r2SCAN predicts that Mo7B2 in No. 127 has a net magnetic moment μ of 0.00 μB/atom.

r2SCAN gives In2Ca2SrN4 in No. 15 a net magnetic moment μ of 0.00 μB/atom.

r2SCAN predicts that MnW2B2 in No. 127 has a G-modulus of 208 GPa and a Young's modulus (Y) of 511 GPa.

r2SCAN predicts that Zr2Be3O7(101) surface in No. 113 has a surface energy per unit area of 1.31 J m⁻².

r2SCAN+U predicts that Mo2VO5 in No. 9 has a volumetric mass density of 5.78 g/cm^3 and an energy above the lowest-energy combination of other phases of 38 meV per atom.

r2SCAN predicts that FeW in No. 65 has a mean atomic volume of 13.9 Å^3/atom.

PBEsol predicts that Mn4VNb(100) surface in No. 216 (non-spin-polarized) has a surface energy per unit area of 3.44 J m⁻².

r2SCAN gives SrSn2Sb2As4 in P3m1 a mean atomic volume of 27.1 Å^3/atom.

r2SCAN+U predicts that CuTi2P3O12 in No. 9 has a volumetric mass density of 3.25 g/cm^3 and an energy above the lowest-energy combination of other phases of 8 meV per atom.

r2SCAN+rVV10 gives In2S3 in No. 71 a volumetric mass density of 4.75 g/cm^3 and an E_coh per atom of 3.59 eV per atom. Experimentally, In2S3 (I41/amd) has a cohesive energy of 3.45 eV per atom (heats of formation). Experimentally, In2S3 (β, I41/amd) has a density of 4.63 g/cm³ (300 K).

r2SCAN+rVV10 predicts that Th2BTe in No. 166 has a K_0 of 94 GPa.

r2SCAN gives the (311) surface of Ba2LaPaO6 in Fm-3m (remark: perhaps lowered by a distortion) a surface energy per unit area of 0.86 J m⁻².

r2SCAN+rVV10 gives TaCrScO7 in No. 5 a mean atomic volume of 13.6 Å^3/atom.

r2SCAN predicts that PdNi in No. 187 has a maximum local magnetic moment of 0.96 μ_B, a J_s of 0.51 T, an abs((N_↑ − N_↓)/(N_↑ + N_↓)) at E_F of 82 % and a magnetic energy difference ΔE = E_other − E_FM (lowest-energy other order) of 28.2 meV per magnetic atom.

r2SCAN predicts that TiIn2CaO6 in No. 7 has a ΔH_f of -2.62 eV per atom.

r2SCAN predicts that NaLa2Ta3O11 in Pn-3 has a ΔH_f of -3.23 eV per atom.

r2SCAN+D4 predicts that As2Te3 in No. 36 has a mean atomic volume of 35.5 Å^3/atom. As measured, As2Te3 (C2/m) has a volume of 28.35 Å³/atom (300 K, diffraction).

r2SCAN+U gives Mn2CoO5 in No. 4 a volumetric mass density of 5.01 g/cm^3 and an energy above the lowest-energy combination of other phases of 13 meV per atom.

r2SCAN predicts that NiFe3YCaSi4 in No. 25 (non-spin-polarized) has a mean atomic volume of 14.9 Å^3/atom.

LDA, by the generalised Bloch theorem gives Ga7Fe9 in No. 65 a pitch length of the magnetic spiral calculated with the generalized Bloch theorem of 10 Å.

r2SCAN+rVV10 predicts that GaNiSbS4 in No. 166 has a calculated electronic band gap of 0.62 eV.

r2SCAN gives HfHO in P-4m2 a volumetric mass density of 10.94 g/cm^3, an energy above the lowest-energy combination of other phases of 70 meV per atom, an E_coh per atom of 5.94 eV per atom and a DOS at E_F of 0.14 per eV per atom.

r2SCAN gives MoNa4Se5 in No. 2 a ΔH_f of -0.88 eV per atom.

BEEF-vdW gives LiMn2Pd3 in Pmma (compare: mixture) a BEEF-vdW formation energy of -0.415 eV per atom, a BEEF-vdW ensemble standard deviation of the formation energy of 0.145 eV per atom, an ensemble uncertainty of the reaction energy for formation from the competing phases of 5 meV per atom and a fraction of ensemble samples in which its formation from the competing phases is energetically favourable of 66 %.

r2SCAN+rVV10 predicts that TaOI2Cl in C2/m has a ΔH_f of -1.53 eV per atom.

PBEsol predicts that GaMn4Ti5 in No. 123 has a mean atomic volume of 13.2 Å^3/atom.

r2SCAN gives BeMnS2 in R3m a net magnetic moment μ of 0.00 μB/atom.

r2SCAN+rVV10 gives the (211) surface of Mg2SbI in I-42d a surface energy per unit area of 0.47 J m⁻².

r2SCAN+U predicts that NbNiYO5 in No. 14 has a net magnetic moment μ of 0.00 μB/atom.

r2SCAN+D4 gives P4S10 in No. 9 a ΔH_f of -0.19 eV per atom. In experiments on P4S10 (P-1), the formation enthalpy is -364 kJ/mol (298 K).

r2SCAN+U predicts that CoCu4Li3Na3F21 in No. 1 has a K_0 of 57 GPa.

r2SCAN gives AlBe4O4N in No. 1 a ΔH_f of -2.58 eV per atom.